Calculated properties

When Mn6ZnGe [P-6m2] is calculated with HSE06, the cell volume per atom is 16.7 Å3/atom.
When C4H4N6S2 [C2/c] is calculated with r2SCAN+D3(BJ), the cell volume per atom is 11.4 Å3/atom. As measured, it has a volume of 11.82 Å³/atom (293 K, diffraction).
We ran AM05 on PbSiAs2 [I-42d] and found that its cell volume per atom is 24.3 Å3/atom.
We ran PET-OMat-S (machine-learned potential) on Ti3Co2RuSi3 [Cm] and found that its cell volume per atom is 15.2 Å3/atom.
We ran MACE-MPA-0 (machine-learned potential) on MnNiSi [P63/mmc] (at 1.5 GPa) and found that its cell volume per atom is 11.4 Å3/atom.
We ran r2SCAN on Ir5Fe [Pm] (under an applied pressure of 4 GPa) and found that its calculated band gap E_g is 0.00 eV.
We ran r2SCAN+D3(BJ) on ScHSSe [Cmc21] (+3% biaxial strain in the (010) plane) and found that its longest S–neighbour distance in the first coordination sphere is 2.627 Å and its lattice strain perpendicular to the (010) planes is -2.587 %.
When Zr8NiPdGa2 [P422] is calculated with HSE06, the N(E) within ~0.4 eV of E_F is 0.865 states/eV per atom.
When Cd2SnSiAs4 [Aem2] is calculated with PET-OMAD-S (machine-learned potential), the aggregate shear-wave velocity V_S is 2.126 km s⁻¹ and the Debye characteristic temperature from elastic data is 239.3 K.
We ran r2SCAN on hexagonal-diamond Ge [P63/mmc] and found that its lowest Γ-point phonon frequency excluding acoustic modes (imaginary reported as negative) is 58.53 1/cm.
When BaReF6 [R-3m] is calculated with PBEsol, the cell volume per atom is 14.7 Å3/atom.
When Al7N2P3As2 [R3m] is calculated with PET-OMAD-S (machine-learned potential), the incompressibility is 91 GPa.
When MgHgZn3Se5 [Imm2] is calculated with PET-MAD-S 1.6 (machine-learned potential), the formation enthalpy is -0.86 eV per atom.
We ran HSE06 on CoPSe [P21/c] (at 12 GPa) and found that its longest P–neighbour distance in the first coordination sphere is 2.270 Å and its volume strain ε_V is -6.985 %.
When Ni6CuAgAl4 [I4/mmm] is calculated with PBEsol, the single-crystal elastic constant C33 is 185.5 GPa, the single-crystal elastic constant C44 is 120.5 GPa, the ν_VRH is 0.364, the isotropic aggregate V_P is 5.734 km s⁻¹, the aggregate shear-wave velocity V_S is 2.652 km s⁻¹ and the Debye characteristic temperature from elastic data is 390.0 K.
We ran LDA on Hg3Pb4S3Se4 [R3m] (remark: doubtful: it includes the strain energy of another functional's geometry) and found that its formation enthalpy is -0.47 eV per atom.